DFT (PBEsol) run on orthorhombic VNbS4 (vanadium niobium sulfide) in Cmmm finished: average DOS within approximately ±0.2 eV of the Fermi level = 0.648 states/eV per atom
DFT (PBEsol) run on rhombohedral Hf4TiC2N3 in R3m, uniaxial ε_[0001] = +1.5%, ε⊥ = 0 finished: average DOS within approximately ±0.2 eV of the Fermi level = 0.258 states/eV per atom, strain energy = 3.968 meV atom⁻¹, uniaxial stress (tension positive) = 7.277 GPa
DFT (PBEsol) run on tetragonal Co2HfGa2 intermetallic in I4/mmm finished: average DOS within approximately ±0.2 eV of the Fermi level = 0.541 states/eV per atom
DFT-LDA run on TiWO5 in Amm2, +1.5% biaxial strain in the (100) plane finished: average DOS within approximately ±0.2 eV of the Fermi level = 0.087 states/eV per atom, strain energy = 9.117 meV atom⁻¹, ⟨σ∥⟩ (tension positive) = 7.397 GPa
DFT (r2SCAN) run on TaWCo6 in P4/mmm, -3.6% biaxial strain in the (001) plane finished: average DOS within approximately ±0.2 eV of the Fermi level = 0.906 states/eV per atom
DFT (PBE) run on Ba2SbNbO6 in P4/mmm (remark: doubtful) finished: average DOS within approximately ±0.2 eV of the Fermi level = 0.139 states/eV per atom
DFT (PBEsol) run on hexagonal HfWN2 (hafnium tungsten nitride) in P-6m2, +2.4% uniaxial strain parallel to [0001] finished: average DOS within approximately ±0.2 eV of the Fermi level = 0.131 states/eV per atom, strain energy = 10.12 meV atom⁻¹, uniaxial stress (tension positive) = 13.06 GPa
DFT (PBE) run on rhombohedral ordered Hf0.5Ti0.5B in R-3m finished: average DOS within approximately ±0.2 eV of the Fermi level = 0.544 states/eV per atom, Fermi velocity averaged over the Fermi surface = 5.086 10⁵ m/s, isotropically averaged Drude plasma energy = 5.953 eV, ħω_p,ab = 5.961 eV, unscreened plasma frequency along c = 5.938 eV, mean ρ0 × λ over crystal directions = 8.237 10⁻¹⁶ Ω m²
DFT (PBE) run on SiPd in I-4m2 finished: average DOS within approximately ±0.2 eV of the Fermi level = 0.558 states/eV per atom
DFT (PBE) run on hexagonal HfRhGe (hafnium rhodium germanide) in P-62m, -3% equibiaxial strain in (0001) finished: average DOS within approximately ±0.2 eV of the Fermi level = 0.503 states/eV per atom
WC run on CuAl3 in I4/mmm finished: average DOS within approximately ±0.2 eV of the Fermi level = 0.335 states/eV per atom, Fermi velocity averaged over the Fermi surface = 12.79 10⁵ m/s
DFT (PBE) run on trigonal SnC (tin carbide) in P3m1 finished: average DOS within approximately ±0.2 eV of the Fermi level = 0.109 states/eV per atom
DFT-LDA run on orthorhombic CoNiB2 (cobalt nickel boride) in Amm2, -1.5% equibiaxial strain in (001) finished: average DOS within approximately ±0.2 eV of the Fermi level = 0.496 states/eV per atom, Fermi velocity averaged over the Fermi surface = 3.505 10⁵ m/s
MS2 run on orthorhombic PtCoNiSi6 (platinum cobalt nickel silicide) in Imm2 finished: average DOS within approximately ±0.2 eV of the Fermi level = 0.140 states/eV per atom
DFT (r2SCAN) run on hexagonal ThV2H2 (thorium vanadium hydride) in P6/mmm, cell parameters taken from ThCu2H2 finished: average DOS within approximately ±0.2 eV of the Fermi level = 0.915 states/eV per atom
DFT (PBE) run on MoZrS4 (molybdenum zirconium sulfide), nanosheet, cell parameters taken from HfZrS4 finished: average DOS within approximately ±0.2 eV of the Fermi level = 0.445 states/eV per atom, spin polarization near the Fermi level = 89.30 %, max. atomic spin moment ms = 1.923 Bohr magnetons
DFT (PBE) run on monoclinic RuPdGe2 (ruthenium palladium germanide) in P2_1, -1.2% equibiaxial strain in (001) (remark: doubtful) finished: average DOS within approximately ±0.2 eV of the Fermi level = 0.188 states/eV per atom
DFT-LDA run on trigonal GeTi2C2Sn in P3m1 finished: average DOS within approximately ±0.2 eV of the Fermi level = 0.468 states/eV per atom
DFT (r2SCAN) run on Ni in Fm-3m finished: average DOS within approximately ±0.2 eV of the Fermi level = 1.393 states/eV per atom, Fermi velocity averaged over the Fermi surface = 3.303 10⁵ m/s, spin polarization near the Fermi level = -79.81 %, max. atomic spin moment ms = 0.744 Bohr magnetons; vs experiment: ordered moment = 0.6 μB (for Ni, reduced to saturation at 0 K)
DFT (PBE) run on orthorhombic PtNiSi2 (platinum nickel silicide) in Pmn2_1, -1.6% equibiaxial strain in (100) finished: average DOS within approximately ±0.2 eV of the Fermi level = 0.268 states/eV per atom, strain energy = 4.827 meV atom⁻¹, ⟨σ∥⟩ (tension positive) = -3.661 GPa
DFT (PBE) run on tetragonal BaPbTi2S6 (barium lead titanium sulfide) in P4/mmm finished: average DOS within approximately ±0.2 eV of the Fermi level = 0.265 states/eV per atom
DFT (PBE) run on tetragonal VMnN (vanadium manganese nitride) in I4_1md, +4.5% uniaxial strain parallel to [100] (remark: doubtful) finished: average DOS within approximately ±0.2 eV of the Fermi level = 0.567 states/eV per atom, spin polarization near the Fermi level = -22.18 %, max. atomic spin moment ms = 1.838 Bohr magnetons, strain energy = 17.05 meV atom⁻¹, uniaxial stress (tension positive) = 11.57 GPa
PBE+D3(BJ) run on HfTaS2Se2 in Pm, -1.5% biaxial strain in the (100) plane finished: average DOS within approximately ±0.2 eV of the Fermi level = 0.328 states/eV per atom, strain energy = 5.433 meV atom⁻¹, ⟨σ∥⟩ (tension positive) = -2.776 GPa
DFT (PBEsol) run on hexagonal La2MoN2O2 in P-6m2, at 1.5 gigapascals finished: average DOS within approximately ±0.2 eV of the Fermi level = 0.297 states/eV per atom, max. atomic spin moment ms = 0.790 Bohr magnetons
DFT (PBEsol) run on monoclinic ordered PtGe0.5Si0.5 in P2_1/m, under biaxial strain of +3% in the (010) plane, other dimensions fixed finished: average DOS within approximately ±0.2 eV of the Fermi level = 0.280 states/eV per atom, strain energy = 30.31 meV atom⁻¹, ⟨σ∥⟩ (tension positive) = 9.769 GPa
DFT (PBEsol) run on WMo3C4 in Imm2 finished: average DOS within approximately ±0.2 eV of the Fermi level = 0.194 states/eV per atom
DFT (PBEsol) run on PtHg3Se3Te in P4/mmm (remark: doubtful) finished: average DOS within approximately ±0.2 eV of the Fermi level = 0.448 states/eV per atom
DFT (r2SCAN) run on rhombohedral Fe4Mn intermetallic in R-3m, at 4.5 gigapascals finished: average DOS within approximately ±0.2 eV of the Fermi level = 0.985 states/eV per atom, spin polarization near the Fermi level = -24.03 %, max. atomic spin moment ms = 2.639 Bohr magnetons
DFT (r2SCAN) run on cubic AgPb intermetallic in Pm-3m finished: average DOS within approximately ±0.2 eV of the Fermi level = 0.332 states/eV per atom, Fermi velocity averaged over the Fermi surface = 11.81 10⁵ m/s, G_Hill = 6.20 GPa, E_Hill = 17.98 GPa, elastic tensor component C11 = 64.60 GPa, elastic tensor component C12 = 59.45 GPa
DFT (r2SCAN) run on HgPb2 in I4/mcm, on the lattice of RhPb2 finished: average DOS within approximately ±0.2 eV of the Fermi level = 0.360 states/eV per atom
rSCAN run on HfV2TiSi4 in R3m, on the lattice of HfTa2TiSi4 finished: average DOS within approximately ±0.2 eV of the Fermi level = 0.733 states/eV per atom
DFT (PBEsol) run on tetragonal ordered Zr0.2Ti0.8N in I4/m finished: average DOS within approximately ±0.2 eV of the Fermi level = 0.404 states/eV per atom